## hexagonal cupric selenide
HSE06+D3 results
cell volume per atom: 19.2 Å^3/atom
experiment: volume 19.31 Å³/atom (diffraction)

## hexagonal erbium disilicide (#191)
SCAN results
cell volume per atom: 18.2 Å^3/atom

## orthorhombic barium magnesium tetrafluoride (#36)
BEEF-vdW results
cell volume per atom: 15.7 Å^3/atom
experiment: volume 14.53 Å³/atom (250 K, diffraction)

## orthorhombic disodium metasilicate (#36)
r²SCAN0 results
cell volume per atom: 12.5 Å^3/atom
experiment: volume 12.58 Å³/atom (diffraction)

## α-quartz germanium(IV) oxide
B3LYP results
cell volume per atom: 14.6 Å^3/atom
experiment: volume 13.54 Å³/atom (298 K, diffraction)

## hexagonal Sn3Hf5 (#193)
PBE results
cell volume per atom: 22.1 Å^3/atom
experiment: volume 21.79 Å³/atom (diffraction)

## alpha-Sn2Pd
MACE-MPA-0 (a learned potential that was trained on PBE), at its own relaxed structure and not DFT's results
cell volume per atom: 22.3 Å^3/atom
experiment: volume 21.37 Å³/atom (diffraction)

## orthorhombic germanium(II) selenide
revPBE+D3 results
remark: D3 may have made this false
cell volume per atom: 23.6 Å^3/atom
experiment: volume 22.57 Å³/atom (diffraction)